Computed values

Compound & Functional & Calculated maximum bandgap in the neighbourhood of the Fermi energy [eV] & Calculated occupied-unoccupied gap [eV] & measured \\
\hline
epsilon-indium monoselenide & DD-r2SCANH & 1.582 & 1.582 & band gap = 1.31 eV (4 K, near-band-edge photoluminescence peak) \\